First-principles data

According to GGA-PBE, La2NiAlO6 (R-3) has a mean atomic volume of 11 Å3/atom.
According to MACE-MPA-0 (machine-learned potential), indium gallium arsenide (In3GaAs4) (P-43m, cubic) (under uniaxial strain of -0.8% in the [111] direction) has a mean atomic volume of 28 Å3/atom.
At the PET-OMAD-S (machine-learned potential) level, B4 magnesium oxide (at a pressure of 4.5 GPa) shows a mean atomic volume of 11 Å3/atom. Measurements on MgO (Fm-3m) at ambient pressure find a volume of 9.35 Å³/atom (300 K, diffraction).
According to GGA-PBEsol, Ca3PbSe4 (Pmmm) has a mean atomic volume of 26 Å3/atom.
According to GGA-PBEsol, zinc-blende SnGe has a mean atomic volume of 29 Å3/atom.
According to PET-OMat-S (machine-learned potential), HZO (HfZrO4) (P2_1/m, monoclinic) has a mean atomic volume of 11 Å3/atom.
At the GGA-PBEsol level, Mg2SeTe (R3m) shows a mean atomic volume of 30 Å3/atom.
At the optB88-vdW level, potassium thallium bromide (KTlBr2) (P-3m1, trigonal) shows a mean atomic volume of 36 Å3/atom.
According to DFT-LDA, Ga7Sb2As5 (R3m) has a mean atomic volume of 24 Å3/atom.
At the GFN1-xTB (tight binding) level, AlGa4P4As (Imm2, orthorhombic) (biaxial ε∥ = +0.8%, (001) plane) shows a mean atomic volume of 23 Å3/atom.
At the GGA-PBEsol level, the Ta-W-Mo compound TaW2Mo (F-43m, cubic) shows a mean atomic volume of 16 Å3/atom.
According to SevenNet-0 (machine-learned potential), Zn5Cd3S5Se3 (Cm, monoclinic) (under uniaxial strain of +1.6% in the [010] direction) has a mean atomic volume of 24 Å3/atom.
According to r²SCAN+D3(BJ), lithium bismuth oxide (LiBiO2) (P-6m2, hexagonal) has a mean atomic volume of 15 Å3/atom. When LiBiO2 (Ibam) is measured, the volume is 14.51 Å³/atom (diffraction).
According to PBE+D3(BJ), HAsTe3 (R-3) has a mean atomic volume of 23 Å3/atom.
According to DFT-LDA, gallium bismuthide (GaBi) (P6_3/mmc, hexagonal) has a mean atomic volume of 25 Å3/atom.
At the rev-vdW-DF2 level, WMoSe2Te2 (P3m1) (+3% biaxial strain in the (0001) plane) shows a mean atomic volume of 24 Å3/atom.
At the DFT-LDA level, AlB5N3P3 (P3m1, trigonal) shows a mean atomic volume of 9 Å3/atom.
According to GGA-PBEsol, tin silicide (SnSi2) (Imm2, orthorhombic) has a mean atomic volume of 24 Å3/atom.
At the GGA-PBEsol level, the Ru-Rh-Pt compound Ru2RhPt (P3m1, trigonal) shows a mean atomic volume of 14 Å3/atom.
According to vdW-DF, the La-Co-In-Ga compound LaCoInGa (Cmmm, orthorhombic) has a mean atomic volume of 23 Å3/atom.
According to SevenNet-l3i5 (machine-learned potential), cubic lanthanum aluminate has a mean atomic volume of 11 Å3/atom. Measurements on LaAlO3 (Pm-3m) find a volume of 11.08 Å³/atom (diffraction).
At the rev-vdW-DF2 level, the Ta-Nb-Mo compound TaNbMo3 (Cm, monoclinic) shows a mean atomic volume of 16 Å3/atom.
At the GGA-PBE level, IrRh2Sn (I4/mmm) (+1.2% uniaxial strain along [001]) shows a mean atomic volume of 16 Å3/atom.
At the GGA-PBE level, gallium aluminum arsenide (Ga7AlAs8) (Cm, monoclinic) (biaxial ε∥ = -1%, (100) plane) shows a mean atomic volume of 24 Å3/atom.
According to GGA-PBEsol, zinc metastannate (ZnSnO3) (C2/m, monoclinic) has a mean atomic volume of 12 Å3/atom.
According to GGA-PBEsol, tantalum niobium silicide (TaNbSi2) (R-3m, rhombohedral) (at a pressure of 4 GPa) has a mean atomic volume of 16 Å3/atom.
According to DFT-LDA, barium silver gold antimonide (Ba2AgAuSb2) (P-6m2, hexagonal) has a mean atomic volume of 29 Å3/atom.
According to PET-OMAD-S (machine-learned potential), the Tl-Bi compound TlBi (Pm-3m, cubic) (at a pressure of 0.5 GPa) has a mean atomic volume of 29 Å3/atom.
At the PET-MAD-S 1.6+D3(BJ) (machine-learned potential) level, cubic double perovskite barium zinc tungstate (under uniaxial strain of +1.2% in the [110] direction) shows a mean atomic volume of 13 Å3/atom. In experiments on unstrained Ba2ZnWO6 (Fm-3m), the volume is 13.37 Å³/atom (diffraction).
At the SevenNet-l3i5 (machine-learned potential) level, SnSiC2 (P6_3mc, hexagonal) (under uniaxial strain of -1.5% in the [11-20] direction) shows a mean atomic volume of 13 Å3/atom.
According to SevenNet-0 (machine-learned potential), Ge3Si (P3m1, trigonal) (biaxial ε∥ = -1.5%, (0001) plane) has a mean atomic volume of 22 Å3/atom.
According to MACE-MPA-0 (machine-learned potential), bcc silver has a mean atomic volume of 18 Å3/atom. As measured, Ag (Fm-3m) has a volume of 17.05 Å³/atom (293 K, diffraction).